## C4H8N2O4 in C2/m, +1.2% shear strain between [100] and [010]
rVV10 results
remark: doubtful
directionally averaged hole effective mass (harmonic mean): 5.265 m_0

## C12H8O4S4 in C2221, -1.2% biaxial strain in the (001) plane
rVV10 results
calculated band gap E<sub>g</sub>: 1.4 eV

## triclinic AgF<sub>12</sub>Sb<sub>2</sub> in P-1, under biaxial strain of +1.6% in the (001) plane
HSE06+D3(BJ) results
calculated band gap E<sub>g</sub>: 0.0 eV

## Zr2TiBi in Cmcm, -2.25% uniaxial strain along [001]
WC results
density of states within about 0.2 eV of the Fermi energy: 1.099 states/eV per atom

## orthorhombic C<sub>6</sub>H<sub>6</sub>O<sub>7</sub> in P2<sub>1</sub>2<sub>1</sub>2<sub>1</sub>
HSE06+D3(BJ) results
remark: doubtful
m<sub>e</sub>*: 5.37 m_0

## tetragonal AlCaMgSn<sub>2</sub> in I-4m2, at the lattice parameters of CaMgGa<sub>2</sub>Al
PBEsol results
calculated band gap E<sub>g</sub>: 0.0 eV

## AsNS2F6 in C2/m, at 4 GPa
HSE06+D3 results
a: 9.111 Å
unit-cell edge length b: 5.980 Å
length of lattice vector c: 5.064 Å
ρ: 3.214 g/cm^3
mean nearest-neighbour (NN) spacing: 1.656 Å
shortest As–neighbor distance in the first coordination shell: 1.734 Å
expt.: AsNS2F6 (C2/m): a = 9.554, b = 6.597, c = 5.302 Å (single crystal, 293 K, single-crystal X-ray diffraction, on the paper's own axes); AsNS2F6 (monoclinic, C2/m) at ambient pressure: density 2.66 g/cm³ (single crystal, 293 K, X-ray density, X-ray diffraction)

## Sr2TaNbN2O4 in P4cc
MS1 results
remark: doubtful: it includes the strain energy of another functional's geometry
ΔE<sub>f</sub>: -2.4 eV atom⁻¹

## monoclinic Co<sub>2</sub>Ni<sub>2</sub>Pt<sub>3</sub> in Cm
r2SCAN results
calculated band gap E<sub>g</sub>: 0.0 eV

## trigonal Cu<sub>5</sub>In<sub>4</sub>Pt in P3m1
HSE06 results
remark: doubtful: it includes the strain energy of another functional's geometry
ΔE<sub>f</sub>: 0.2 eV atom⁻¹

## Cr3Al4 in I4/mmm, -2.4% biaxial strain in the (001) plane
LDA results
calculated band gap E<sub>g</sub>: 0.0 eV

## La2NiCu in Amm2
r2SCAN results
volume per atom: 24 Å³/atom